Simulation summary

Crystal	Space group	System	Theory	Remark	Result	experiment
HfCoNiSi2	I-4m2	-	PBEsol	-	mean density of states in a window of roughly ±0.4 eV centred on E_F 0.645 states/eV per atom; spin polarization ratio near the Fermi energy 0.61 %; highest spin moment of any atom 0.259 μ_B	-
ordered Hf0.5Zr0.5SeTe	Pm	nanosheet, 2-layer stack	PBEsol	doubtful	vacuum work function 5.0 eV	-
tetrataenite (NiFe)	-	(110) slab, 5.2 Å slab	WC	-	mean density of states in a window of roughly ±0.2 eV centred on E_F 1.032 states/eV per atom; highest spin moment of any atom 2.928 μ_B	-
Zr3Se2S4	P-1	nanosheet, thickness 1 layer	HSE06@PBE	-	CBM depth below vacuum 4.7 eV	-
ordered Al0.25In0.5Ga0.25Te0.25Se0.75	Cm	-	r²SCAN+rVV10	doubtful: it includes the strain energy of another functional's geometry	mixing enthalpy with respect to Cm In3GaTeSe3 and Cm Al3GaTeSe3 11.34 meV atom⁻¹	-
PbSi2C3	Imm2	gallium replacing silicon (GaSi), 1/10 substitution	PBEsol+D3(BJ)	doubtful: it includes the strain energy of another functional's geometry	ΔE_sub 2.3 eV	-
Y2GeSiO7	Cm	fluorine replacing oxygen (FO) (site 5 of 5), 1/21 substitution	PBE	-	ΔE_sub 1.7 eV	-
rock-salt AgCl	-	(001) slab, 10.9 Å slab	PBEsol	-	calculated minimum vertical band gap 2.157 eV	bulk AgCl (Fm-3m): smallest direct gap 5.1 eV (roughly, at an unstated temperature, from the absorption edge)
ordered Ge0.5Si0.5O2	I41md	(110) slab, 6.5 Å slab	LDA	doubtful: it includes the strain energy of another functional's geometry	surface energy γ 1.5 J m-2	-
Al2Pd3	I4/mmm	(110) surface, 8.7 Å film	r²SCAN	doubtful	mean density of states in a window of roughly ±0.2 eV centred on E_F 0.303 states/eV per atom	-
ordered Sn0.75Ge0.25O2	Immm	-	PBEsol	-	lattice parameter a 6.256 angstrom; b 6.616 angstrom; cell length c 6.638 angstrom	-
ordered Ni2Ge0.5Si0.5	Pmn21	-	PBEsol	-	lattice parameter a 3.732 angstrom; b 5.007 angstrom; cell length c 7.092 angstrom	-